Simulation summary

orthorhombic GaB4N4Sb [Imm2]
functional: r2SCAN
ΔH_f: -0.2 eV atom⁻¹

orthorhombic tungsten monophosphide, (010) plane strained biaxially by -1%
functional: r2SCAN
lowest optical-branch frequency at the BZ center (negative for an imaginary mode): 129.8 cm-1

orthorhombic Ta5MoN6 [Imm2]
functional: r2SCAN
resistivity ρ at 300 K: 21 μΩ cm

InGaBi2S2 [Cm], +3.38% shear strain between [001] and [010]
functional: HSE06+D3(BJ)
calculated bandgap: 0.7 eV

magnesium metatitanate perovskite [Pnma]
functional: MACE-MPA-0 (machine-learned potential)
V/N: 10 Å^3/atom
experiment: MgTiO3 (R-3): volume = 10.26 Å³/atom (diffraction)

tetragonal Au2WS4 [I-42m]
functional: LDA
lowest optical-branch frequency at the BZ center (negative for an imaginary mode): 42.12 cm-1

monoclinic Y2CuGa3 [Cm]
functional: PBEsol
aggregate compressional wave velocity V_P: 4.971 km/s
polycrystalline shear wave velocity: 2.965 km/s
Debye temperature from elastic constants: 366.7 K

tetragonal Ta2TiMo3 [P4/mmm]
functional: PET-OMat-S (machine-learned potential)
elastic tensor component C44: 12.29 GPa
polycrystalline Poisson's ratio ν (Hill average): 0.430
aggregate compressional wave velocity V_P: 4.501 km/s
polycrystalline shear wave velocity: 1.579 km/s
Debye temperature from elastic constants: 209.8 K

orthorhombic ZrRhNiCu [Pmmm], +4.5% [001] uniaxial strain
functional: HSE06
remark: without LO-TO splitting
top zone-centre optical mode: 220 cm-1

rhombohedral Ge4As7N [R3]
functional: HSEsol
calculated bandgap: 0.0 eV

CaLaZnIn [F-43m]
functional: PBEsol
Debye temperature from elastic constants: 245.9 K

cubic magnesium indium selenide [Fd-3m]
functional: r2SCAN
V/N: 26 Å^3/atom